First-principles data

| Compound | Theory | Volume [Å³/atom] | experiment |
|---|---|---|---|
| rock-salt caesium fluoride | LDA | 24.7 | volume = 27.11 Å³/atom (diffraction) |